{"compound": "(331)-oriented Ni surface", "space_group": "Fm-3m", "method": "DFT-r2SCAN", "surface energy γ [J/m^2]": 2.46, "observed": "Ni (fcc, Fm-3m): mean surface energy = 1.8 J/m²"}
{"compound": "Cd2ZnTe3", "space_group": "Cc", "method": "DD-RSH-CAM with spin-orbit coupling", "theoretical Eg [eV]": 1.89}
{"compound": "Pt5B2", "space_group": "C2/c", "method": "r2SCAN, for the best-conducting or the mean polarisation", "remark": "above a zero of ε1 at 1.35 eV that is too damped to count", "energy of the first plasmon for the polarisation of highest conductivity or averaged over polarisations [eV]": 23.24}
{"compound": "Sc3Se3S", "space_group": "I4132", "method": "DFT-r2SCAN", "modulus of rigidity [GPa]": 44, "Young's modulus [GPa]": 107}
{"compound": "Cu2SnSe2S", "space_group": "Cc", "system": "temperature: 300", "method": "Boltzmann equation in r2SCAN", "mean phonon Γ/ω (r2SCAN, 300 K) [%]": 3.7, "ratio of coherence conductivity κc to total lattice thermal conductivity κL at room temperature (BTE with the r2SCAN functional) [%]": 2.44}
{"compound": "GdGaO3", "space_group": "Pnma", "method": "DFT-r2SCAN", "maximum on-site magnetic moment [μB]": 6.86, "Js [T]": 0.00, "magnetic energy difference ΔE = E_other − EFM (lowest-energy other order) [meV per magnetic atom]": -2}
{"compound": "Li2MgSi", "space_group": "P-43m", "method": "DFT-r2SCAN", "bulk modulus B0 [GPa]": 47}
{"compound": "CaZnSi3O8", "space_group": "P-1", "method": "DFT-r2SCAN", "net magnetization [μ_B/atom]": 0.00}
{"compound": "Sr3GeO", "space_group": "Pnma", "method": "HSEsol", "atomic volume [Å^3/atom]": 25.0, "observed": "volume = 25.73 Å³/atom (diffraction)"}
{"compound": "Sr2CuGa", "space_group": "R3m", "method": "r2SCAN, from the Fermi surface", "⟨ħω_p⟩ [eV]": 3.19}
{"compound": "SrPt3As", "space_group": "P4mm", "method": "DFT-r2SCAN", "atomic volume [Å^3/atom]": 19.4}
{"compound": "AcIn5", "space_group": "P4/mmm", "method": "DFT-r2SCAN", "modulus of rigidity [GPa]": 18, "Young's modulus [GPa]": 48}
{"compound": "BaAl2Ge2", "space_group": "Pnma", "method": "r2SCAN+rVV10", "bulk modulus B0 [GPa]": 60}
{"compound": "Ca3YZn4", "space_group": "Amm2", "method": "DFT-r2SCAN", "formation enthalpy [eV per atom]": -0.25}
{"compound": "AgAlSiTe4", "space_group": "I-4", "method": "DFT-r2SCAN", "formation enthalpy [eV per atom]": -0.29}
{"compound": "SmPdSb2", "space_group": "P4/nmm", "method": "DFT-r2SCAN", "remark": "4f moments left out", "net magnetization [μ_B/atom]": 0.00}